{"formula": "Pt3Se4Te2", "sg": "Cm", "case": "at a pressure of 1.5 GPa", "xc": "rev-vdW-DF2", "average volume per atom [Å³ per atom]": 21.5}
{"formula": "YWO4", "sg": "Cmmm", "case": "-1.5% biaxial strain in the (010) plane", "xc": "SevenNet-l3i5 (machine-learned potential)", "average volume per atom [Å³ per atom]": 13.3}
{"formula": "Zr3As4", "sg": "I-43d", "xc": "LDA", "average volume per atom [Å³ per atom]": 18.5}
{"formula": "B5N4As", "sg": "Imm2", "xc": "r²SCAN", "average volume per atom [Å³ per atom]": 7.3}
{"formula": "AgMnTe2", "sg": "Cm", "xc": "MACE-MPA-0 (machine-learned potential)", "remark": "doubtful", "average volume per atom [Å³ per atom]": 27.4}
{"formula": "dicobalt boride (Co2B)", "sg": "Fddd", "case": "ferromagnetic", "xc": "GGA-PBEsol", "average volume per atom [Å³ per atom]": 8.4, "experimental value": "Co2B (I4/mcm): volume = 8.85 Å³/atom (diffraction)"}
{"formula": "Mo3Rh", "sg": "Pm-3n", "xc": "PET-OMAD-S (machine-learned potential)", "average volume per atom [Å³ per atom]": 14.9}
{"formula": "C4H6N2O4", "sg": "P-1", "xc": "PET-MAD-S 1.6+D3(BJ) (machine-learned potential)", "average volume per atom [Å³ per atom]": 8.8, "experimental value": "volume = 9.08 Å³/atom (150 K, diffraction)"}